formula & space group & case & measured & method & result \\
\hline
rhombohedral Hf$_2$Mo$_3$C$_5$ & R-3m, No. 166 & +2% biaxial strain in the (0001) plane & - & DFT-PBEsol & average volume per atom 11 Å3/atom \\
tetragonal TaNbCo$_6$ & P4/mmm, No. 123 & +2% uniaxial strain along [100] & - & DFT (LDA) & average volume per atom 11 Å3/atom \\
orthorhombic LaScO3 & Pnma & - & volume = 13.31 Å³/atom (diffraction) & DFT-PBEsol & average volume per atom 13 Å3/atom \\
hexagonal TaSi & P6$_3$/mmc, No. 194 & at 4.5 GPa & - & optB88-vdW & near-Fermi-level density of states (DOS, window half-width ≈ 0.2 eV) 0.833 states/eV per atom \\